Calculated properties

formula	space group	system	functional	remark	result	lab value
tetragonal Sn3GaSc2(001) surface	I41/amd, No. 141	7.5 Å film	TM	doubtful: it includes the strain energy of another functional's geometry	surface energy 1.2 J m-2	-
orthorhombic ordered Sn0.25Ge0.75SSe	P222, No. 16	-	rVV10	-	directionally averaged hole effective mass (harmonic mean) 2.402 m₀; highest Γ-point phonon frequency of the simulation cell 397.8 cm-1; formation energy referenced to the Pccm phases of SnSSe and GeSSe 6.835 meV per atom	-
hexagonal Ni6PtCo	P-6m2, No. 187	neutral antisite platinum on the nickel sublattice (site 2 of 2), 24-atom cell, from the pure elements	DFT (PBEsol)	-	defect formation enthalpy ΔHf 0.1 eV	-
orthorhombic ordered Ta0.6Nb0.4C(001) surface	Immm, No. 71	15.7 Å film	MACE-MPA-0 (machine-learned potential)	-	surface energy 2.7 J m-2	-
rhombohedral SnGe13	R3m, No. 160	neutral germanium vacancy (site 13 of 13), 42-atom cell	r2SCAN meta-GGA	-	mean outward displacement of first-shell atoms from the defect site -0.590 angstrom; maximum change in position of a host atom 2.043 angstrom	-
PtRh2S4	I41/amd	-	r2SCAN meta-GGA	-	a 7.035 angstrom; cell length c 9.697 angstrom	-
cubic NbCrSr2O6	Fm-3m, No. 225	-	r2SCAN meta-GGA	not the ground state	computed VBM–CBM gap 1.6 eV	band gap 2.36 eV (diffuse reflectance)
tetragonal MgLi2GeTe4	I-4, No. 82	neutral germanium vacancy, 32-atom cell	DD-r²SCANH	-	computed maximum gap around the Fermi energy 1.474 eV; computed E_gap (HOMO-LUMO) 1.474 eV	-
Cs3NbO8	I-42m	-	DFT (PBEsol)	-	computed maximum gap around the Fermi energy 2.869 eV; computed E_gap (HOMO-LUMO) 2.869 eV	-
tetragonal Ag4LaBa3(110) surface	P4/mmm, No. 123	11.1 Å film	r2SCAN meta-GGA	-	workfunction 2.4 eV	-
ordered SnS1.5Se0.5	-	iodine substituting for selenium in a sheet, 1 in 6	PET-OMat-S (machine-learned potential)	-	ΔE_sub 0.0 eV	-
monoclinic PtTiSO3	Cm, No. 8	-	HSE06 hybrid DFT	doubtful: it includes the strain energy of another functional's geometry	ΔHf -1.4 eV atom⁻¹	-
tetragonal AlInMg	P4/nmm, No. 129	-	HSE06 hybrid DFT	doubtful	density of states within about 0.4 eV of the Fermi energy 0.407 states/eV per atom	-
tetragonal Ir2V(001) surface	I41/amd, No. 141	11.5 Å film	r2SCAN meta-GGA	-	surface energy 3.5 J m-2	-
rhombohedral AlAu2Ca	R-3m, No. 166	zirconium substituting for calcium, 1 in 8	r2SCAN meta-GGA	-	density of states within about 0.4 eV of the Fermi energy 0.436 states/eV per atom	-
cubic CoMoVTi(110) surface	F-43m, No. 216	10.5 Å film	MACE-MPA-0 (machine-learned potential)	-	surface energy 2.4 J m-2	-
tetragonal NbZr2Hf2N5(110) surface	I4mm, No. 107	6.7 Å film	DFT (PBEsol)	-	workfunction 2.4 eV	-
tetragonal Zn4Cu2Mg(101) surface	I4/mmm, No. 139	7.7 Å film	HSE06 hybrid DFT	-	workfunction 4.3 eV	-
MoO3-II	P21/m, No. 11	-	B3PW91	-	computed maximum gap around the Fermi energy 3.621 eV; computed E_gap (HOMO-LUMO) 3.621 eV	MoO3 (Pnma): band gap 2.9 eV (direct)
tetragonal Al5Co	I4/mcm, No. 140	neutral aluminum vacancy (2-fold site), 24-atom cell, Co-rich	DFT (PBEsol)	-	defect formation enthalpy ΔHf 1.4 eV	-
rhombohedral BeK4P2	R-3m, No. 166	arsenic substituting for phosphorus, 1 in 14	r2SCAN meta-GGA	-	computed maximum gap around the Fermi energy 1.528 eV; computed E_gap (HOMO-LUMO) 1.528 eV	-
VTi2WC4	-	(11-20)-oriented film, about 8 Å thick, with Nb for the outermost Ti	HSE06 hybrid DFT	-	computed VBM–CBM gap 0.0 eV	-
ScHfZn2	Fm-3m	(110) surface, 6.9 Å film	r2SCAN meta-GGA	-	surface energy 1.6 J m-2	-
WMoC	P-3m1	neutral C vacancy, 24-atom cell	r2SCAN meta-GGA	-	mean outward displacement of first-shell atoms from the defect site -0.089 angstrom; maximum change in position of a host atom 0.099 angstrom	-
rhombohedral Ni9La2Sr	R-3m, No. 166	-	BEEF-vdW	-	density of states within about 0.4 eV of the Fermi energy 0.912 states/eV per atom; spin polarization around the Fermi energy -14.62 %; largest on-site spin moment 0.194 Bohr magnetons	-
Y6Zn5Sn	C2/m	Ni substituting for Zn (site 2 of 3), 1 in 10	r²SCAN-L	doubtful: it includes the strain energy of another functional's geometry	ΔE_sub 0.2 eV	-
monoclinic InCuPd4(110) surface	C2/m, No. 12	10.4 Å film	r2SCAN meta-GGA	-	density of states within about 0.2 eV of the Fermi energy 0.443 states/eV per atom	-
monoclinic Mo3VGe5Si3	Pm, No. 6	neutral antisite vanadium on the molybdenum sublattice (site 1 of 3), 24-atom cell, from the pure elements	OFR2	doubtful: it includes the strain energy of another functional's geometry	defect formation enthalpy ΔHf 0.3 eV	-
rhombohedral Al3CuNi(11-20) surface	R3m, No. 160	8.3 Å film	r²SCAN+rVV10	-	computed VBM–CBM gap 0.0 eV	-
Hf2ZrS4Te2	P-3m1	-	r²SCAN+D3(BJ)-ATM	-	density of states within about 0.4 eV of the Fermi energy 0.212 states/eV per atom	-
orthorhombic ordered In0.8Ga0.2P0.8As0.2(010) surface	Imm2, No. 44	8.2 Å film	AM05	-	ionisation energy 5.0 eV	-
TiCo2Al5	I4/mmm	-	HSE12s	-	cell volume per atom 13 Å^3/atom	-